Calculated properties

- Sc2Sb2S3Te3 in C2/m: r²SCAN+rVV10 calculated smallest direct gap 0.479 eV
- Ni1 Ru2 Si6 in I4/mmm: PET-OMat-S (machine-learned potential) elastic constant C44 45.23 GPa, Poisson's ratio (Hill average) 0.413, longitudinal speed of sound in a polycrystal 6.155 km/s, transverse speed of sound in a polycrystal 2.371 km/s, elastic Debye temperature 327.3 K
- Ir1 Mn3 in P63/mmc, -2.25% strain along [1-100], no Poisson relaxation: optB88-vdW density of states within about 0.2 eV of the Fermi level 1.082 states/eV per atom
- Ruddlesden-Popper Ba2PbO4 in I4/mmm, at 20 GPa: PET-OMat-S (machine-learned potential) volume 15.7 Å³/atom; vs measured: Ba2PbO4 (I4/mmm) at ambient pressure: volume = 17.44 Å³/atom (diffraction)
- In2GaYN4 in Pm: MACE-MPA-0 (machine-learned potential) volume 15.5 Å³/atom
- Li23Gd6C in Fm-3m: PBE+U volume 22.5 Å³/atom
- Se4 Si1 Sn1 in C2: DFT-PBEsol hole mass (harmonic mean over directions) 0.944 m_e
- Al3 As2 Sb1 in Cm, +2% biaxial strain parallel to (001): DFT-r2SCAN longest distance from Sb to its first shell of neighbours 2.670 Å, strain normal to the (001) plane -1.538 %
- B1 Bi2 Ga1 in P3m1: HSE06+D3(BJ) calculated band gap 0.00 eV
- Bi1 Li2 Nb1 O6 in P4/m, at p = 4 GPa: DFT-r2SCAN change in volume -2.656 %
- In3GaAl2N6 in Cm, +2.4% biaxial strain in the (001) plane: rev-vdW-DF2 calculated smallest direct gap 0.881 eV
- Bi1 Li1 O6 Te1 in Imma, +0.5% biaxial strain parallel to (001): PET-OMat-S+D3(BJ) (machine-learned potential) energy relative to the unstrained cell 0.459 meV/atom, mean in-plane stress, positive in tension 0.901 GPa